Calculated properties

When cubic perovskite PbGeO3 is calculated with DFT (r2SCAN), the volume is 11 Å³/atom. Experiment gives PbGeO3 (R-3) a volume of 17.08 Å³/atom (293 K, diffraction).

When CaGaSi (P-6m2) is calculated with DFT (r2SCAN), the volume is 21 Å³/atom.

When NaIrH3 (Pm-3m) is calculated with DFT (PBEsol), the volume is 9 Å³/atom.

We ran r2SCAN+rVV10 on LiAu3Te2 (R-3m) and found that its volume is 28 Å³/atom.

When CaLaIn2 (I4/mmm) is calculated with DFT (PBE), the volume is 30 Å³/atom.

We ran DFT (r2SCAN) on LuGaS2 (R3m) and found that its volume is 23 Å³/atom.

We ran DFT (r2SCAN) on Rb2HgO2 (I4/mmm) and found that its volume is 25 Å³/atom. As measured, it has a volume of 24.20 Å³/atom (diffraction).

We ran DFT (r2SCAN) on TlTmO2 (R-3m) and found that its volume is 16 Å³/atom.

When Os2Be3Si (C2) is calculated with DFT (PBEsol), the volume is 11 Å³/atom.

When NaTh3Bi2Sb2 (R-3m) is calculated with r2SCAN+rVV10, the volume is 34 Å³/atom.

When ZnInGaSe4 (I-4) is calculated with DFT (r2SCAN), the volume is 26 Å³/atom.

We ran DFT (r2SCAN) on SrPtP (I41md) and found that its volume is 21 Å³/atom.

We ran r2SCAN+rVV10 on ZrIr3B4 (P63/m) and found that its volume is 11 Å³/atom.

We ran hybrid DFT (HSE06) on Li3Lu(BO3)2 (P-3) and found that its volume is 10 Å³/atom.

We ran r2SCAN+rVV10 on LiSb (P4/mmm) and found that its volume is 21 Å³/atom.

We ran r2SCAN+rVV10 on Ba2NbO2F3 (I-4m2) and found that its volume is 16 Å³/atom.

When SnWO4 (P21/c) is calculated with DFT (r2SCAN), the volume is 15 Å³/atom. Experiment gives SnWO4 (Pnna) a volume of 13.65 Å³/atom (diffraction).

When Cs3Pb2F7 (C2/c) is calculated with DFT (r2SCAN), the volume is 24 Å³/atom.

When TaMoB4 (P6/mmm) is calculated with DFT (r2SCAN), the volume is 9 Å³/atom.

When Ba4TlGa (P4/mmm) is calculated with DFT (r2SCAN), the volume is 46 Å³/atom.

We ran rev-vdW-DF2 on beta-PtO2 and found that its volume is 11 Å³/atom.

We ran hybrid DFT (HSE06) on CaThN2 (R-3m) and found that its volume is 17 Å³/atom.

When CrNiB3 (Cmcm) is calculated with DFT (r2SCAN), the volume is 8 Å³/atom.

We ran DFT (r2SCAN) on high-pressure Ama2 LiBH4 and found that its volume is 8 Å³/atom.